Simulation summary

Compound; Symmetry; Theory; Remark; Result; expt.
Tc5Si3; Pbam; r²SCAN; the magnetic order is undecided; "largest atomic moment 0.38 μB; magnetisation 0.00 T; size of the spin polarisation at Fermi level 0.0 %; lead of parallel spins over the best other order -1.5 meV per magnetic atom"; -
CsCrTe2; R-3m; r²SCAN; -; "largest atomic moment 3.30 μB; magnetisation 0.00 T; lead of parallel spins over the best other order -1 meV per magnetic atom"; -
rhombohedral calcium ferrate(IV); R-3c, no. 167; r²SCAN+U; -; "largest atomic moment 3.48 μB; magnetisation 0.87 T; size of the spin polarisation at Fermi level 100 %; lead of parallel spins over the best other order 11 meV per magnetic atom"; CaFeO3 (Pnma): ordered moment = 3.5 μB (for Fe, the larger of two Fe moments, in a spiral model, at 15 K, by neutron diffraction, on a powder)
L21 MnRu2Si; -; r²SCAN; -; "largest atomic moment 3.29 μB; magnetisation 0.00 T; size of the spin polarisation at Fermi level 0.0 %; lead of parallel spins over the best other order -79 meV per magnetic atom"; -
Ca2PtZnGe2; P-6m2; r²SCAN+rVV10; the magnetic order is undecided; "largest atomic moment 0.06 μB; magnetisation 0.02 T; size of the spin polarisation at Fermi level 20 %"; -
tetragonal ordered Zr0.5Ti0.5Nb4; P4/mmm, no. 123; r²SCAN; -; "largest atomic moment 0.69 μB; magnetisation 0.00 T; size of the spin polarisation at Fermi level 0.0 %; lead of parallel spins over the best other order -14.2 meV per magnetic atom"; -
orthorhombic IrRb2As2; Amm2, no. 38; r²SCAN; -; "largest atomic moment 0.37 μB; magnetisation 0.00 T; lead of parallel spins over the best other order -6 meV per magnetic atom"; -
tetragonal TiYGeH; I4/mmm, no. 139; r²SCAN; the magnetic order is undecided; "largest atomic moment 0.67 μB; magnetisation 0.14 T; size of the spin polarisation at Fermi level 6 %; lead of parallel spins over the best other order 0.0 meV per magnetic atom"; -
Li7Ba2Au; I4/mmm; r²SCAN+rVV10; -; "largest atomic moment 0.09 μB; magnetisation 0.00 T; size of the spin polarisation at Fermi level 0.0 %; lead of parallel spins over the best other order 41 meV per magnetic atom"; -
rhombohedral TiNiBi2O6; R3, no. 146; r²SCAN+U; -; "largest atomic moment 1.70 μB; magnetisation 0.00 T; lead of parallel spins over the best other order -1 meV per magnetic atom"; -
double perovskite CrCa2SbO6; -; r²SCAN+U; -; "largest atomic moment 2.44 μB; magnetisation 0.30 T; lead of parallel spins over the best other order 3 meV per magnetic atom"; ordered moment = 2.6 μB (for Cr, low-temperature neutron powder diffraction), saturation moment per atom = 0.236 μB (powder, 5 K, magnetometry)
monoclinic lithium nickel oxide; P21/c, no. 14; r²SCAN+U; -; "largest atomic moment 0.99 μB; magnetisation 0.00 T; lead of parallel spins over the best other order -3 meV per magnetic atom"; -
tetragonal ZnMnBaP2; I-4m2, no. 119; r²SCAN; -; "largest atomic moment 3.78 μB; magnetisation 0.00 T; lead of parallel spins over the best other order -264 meV per magnetic atom"; -
trigonal Ga2NbTi3; P-3m1, no. 164; r²SCAN; -; "largest atomic moment 0.32 μB; magnetisation 0.05 T; size of the spin polarisation at Fermi level 31 %; lead of parallel spins over the best other order 3 meV per magnetic atom"; -
CaRh6Be3B; P-6m2; PBE; -; "largest atomic moment 0.10 μB; magnetisation 0.03 T; size of the spin polarisation at Fermi level 12 %; lead of parallel spins over the best other order 1 meV per magnetic atom"; -
monoclinic Fe2Sr2LiN3; C2/c, no. 15; r²SCAN; -; "largest atomic moment 2.44 μB; magnetisation 0.00 T; lead of parallel spins over the best other order -423 meV per magnetic atom"; -